First-principles data

Measurements on Os (P63/mmc) find a C13 of 217.8 GPa (single crystal, 300 K), a C33 of 819.9 GPa (single crystal, 300 K), a C44 of 259.2 GPa (single crystal, 300 K), a Poisson's ratio of 0.25 (hexagonal, 293 K), a longitudinal speed of sound of 5750 m/s (polycrystal, 293 K) and a transverse speed of sound of 3340 m/s (hcp). DFT (PBEsol) gives Os [P63/mmc] a c13 of 251.1 GPa, a c33 of 889.9 GPa, a c44 of 273.4 GPa, a Poisson's ratio (Voigt–Reuss–Hill average) of 0.241, a vL (polycrystal) of 5.992 km s⁻¹ and a transverse sound velocity vt of the polycrystalline aggregate of 3.501 km s⁻¹.